Calculated properties

Calculations on Al₇Cu (P4/mmm, no. 123) with rev-vdW-DF2 (remark: doubtful) yield a N(E) within ~0.4 eV of EF of 0.351 states/eV per atom. Calculations on Ag₄Pt₁₁Ir (Amm2, no. 38) (close dopant pair) with hybrid DFT (HSE06) yield a N(E) within ~0.4 eV of EF of 0.580 states/eV per atom. With DFT-PBEsol, we obtain for Sn3Ge2Si (Pmm2) a N(E) within ~0.4 eV of EF of 0.120 states/eV per atom. Calculations on Ag₂GeTe₃ (Cm, no. 8) with hybrid DFT (HSE06) yield a N(E) within ~0.4 eV of EF of 0.171 states/eV per atom. Calculations on Sn₂InPd₈ (Immm, no. 71) with N12 yield a N(E) within ~0.4 eV of EF of 0.339 states/eV per atom. With optPBE-vdW, we obtain for a neutral Pd monovacancy (V_Pd) (12-fold site) in GaPd₅Zr (P4/mmm, no. 123) (28 atoms/cell) a N(E) within ~0.4 eV of EF of 0.209 states/eV per atom. With LAK, we obtain for a neutral O interstitial in HfGe (Fm-3m) (32-atom cell) a N(E) within ~0.4 eV of EF of 0.224 states/eV per atom. Calculations on Al₂Cu₅V (Pmmm, no. 47) with HSE12 yield a N(E) within ~0.4 eV of EF of 0.145 states/eV per atom and a largest local spin magnetic moment μ_spin of 2.414 μ_B. With DFT (LDA), we obtain for RuW₂HfO₈ (Cmm2, no. 35) a N(E) within ~0.4 eV of EF of 0.344 states/eV per atom. Calculations on TaHf₂S₂Se₄ (P3m1, no. 156) with HISS yield a N(E) within ~0.4 eV of EF of 0.207 states/eV per atom. With HSEsol, we obtain for Cl substituting for Te in TiTe (Pnma) (1 in 16) a N(E) within ~0.4 eV of EF of 0.424 states/eV per atom. Calculations on Sr3Fe2PbO9 (P-3m1) with TM yield a N(E) within ~0.4 eV of EF of 0.233 states/eV per atom, a spin polarization near the Fermi level of -23.96 % and a largest local spin magnetic moment μ_spin of 3.199 μ_B. With HISS, we obtain for B1 zinc(II) selenide a N(E) within ~0.4 eV of EF of 0.148 states/eV per atom, an isotropic shear modulus μ (Hill approximation) of 45.94 GPa, an isotropic Young's modulus in the Voigt–Reuss–Hill (VRH) scheme of 116.6 GPa, a c11 of 133.3 GPa, a c12 of 59.32 GPa and a c44 of 53.09 GPa. Experimentally, ZnSe (F-43m) has a shear modulus of 29.1 GPa and a Young's modulus of 67.2 GPa (polycrystal, 298 K, chemical vapour deposited). With hybrid DFT (HSE06), we obtain for pyrochlore gadolinium iridate a N(E) within ~0.4 eV of EF of 0.132 states/eV per atom, a spin polarization near the Fermi level of -97.88 % and a largest local spin magnetic moment μ_spin of 6.917 μ_B. Calculations on Sn₃Pt₂ (P6₃/mmc, no. 194) with HSE03+SOC yield a N(E) within ~0.4 eV of EF of 0.275 states/eV per atom. With r2SCAN+D3(BJ), we obtain for Pd5Ag2Te (I4mm) a N(E) within ~0.4 eV of EF of 0.419 states/eV per atom.